DFT results

[BLYP] Heusler Ni2CuSb: cell volume per atom = 14.5 Å³/atom
[r2SCAN] Co3PtCu5 intermetallic [Fmm2]: cell volume per atom = 11.8 Å³/atom
[r2SCAN+D3(BJ)-ATM] Mg2SnO4 (magnesium tin oxide) [Pbam]: cell volume per atom = 11.0 Å³/atom
[PET-OMat-S (machine-learned potential)] BaAu2Sn2 intermetallic [P4/nmm]: cell volume per atom = 27.2 Å³/atom [experimental value: volume = 25.76 Å³/atom (273 K, diffraction)]
[PBEsol] Fe2MnGeN [I4/mcm]: cell volume per atom = 10.1 Å³/atom
[PET-OMat-S (machine-learned potential)] Ti3Ru2Pt intermetallic [P4/mmm]: cell volume per atom = 15.0 Å³/atom
[r2SCAN] Li4NbSnF12 [C2/m]: cell volume per atom = 10.6 Å³/atom
[rev-vdW-DF2] Cu2BrCl3 [Pm] (remark: doubtful): cell volume per atom = 22.2 Å³/atom
[r2SCAN] Ag2HgSiS3Te [Cm]: cell volume per atom = 24.3 Å³/atom
[PET-OMat-S (machine-learned potential)] InBiSb [P63/mmc]: cell volume per atom = 30.6 Å³/atom
[r2SCAN] PbZn2CdSSe3 [Pmm2]: cell volume per atom = 27.0 Å³/atom
[PET-MAD-S 1.6 (machine-learned potential)] Mg3Zn2SSe4 [C2]: cell volume per atom = 24.1 Å³/atom
[MACE-MPA-0 (machine-learned potential)] HfN (hafnium nitride) [P6_3/mmc]: cell volume per atom = 11.7 Å³/atom [experimental value: HfN (Fm-3m): volume = 11.53 Å³/atom (diffraction)]
[PBEsol] Ag2SiTe3 [P21/c]: cell volume per atom = 27.9 Å³/atom
[SevenNet-l3i5 (machine-learned potential)] LiAlSi2O6 [C2/c]: cell volume per atom = 10.1 Å³/atom [experimental value: volume = 9.71 Å³/atom (54 K, diffraction)]
[PBEsol] La2Al2Se (lanthanum aluminum selenide) [R-3m]: cell volume per atom = 25.8 Å³/atom
[PBEsol] RuBiAs (ruthenium bismuth arsenide) [P2_1/c]: cell volume per atom = 20.8 Å³/atom
[r2SCAN] Pt3Cu intermetallic [R-3m]: cell volume per atom = 14.5 Å³/atom
[PET-OMat-S (machine-learned potential)] Pd3PtNi4Sn8 intermetallic [I4mm]: cell volume per atom = 18.4 Å³/atom
[EAM (force field)] α-Ta: cell volume per atom = 18.0 Å³/atom [experimental value: volume = 18.01 Å³/atom (diffraction)]
[MACE-MPA-0+D3(BJ) (machine-learned potential)] InGaO3 (indium gallium oxide) [Cmc2_1]: cell volume per atom = 12.8 Å³/atom [experimental value: InGaO3 (P63/mmc): volume = 11.42 Å³/atom (diffraction)]
[r2SCAN] TiNbMo6 intermetallic [P4/mmm]: cell volume per atom = 15.9 Å³/atom
[SevenNet-0 (machine-learned potential)] WAg intermetallic [Cmme] (remark: doubtful: it relaxed to a cell whose proportions differ from the given one's by over 8%): cell volume per atom = 16.7 Å³/atom
[r2SCAN] ZrIr5 intermetallic [P2/m]: cell volume per atom = 15.1 Å³/atom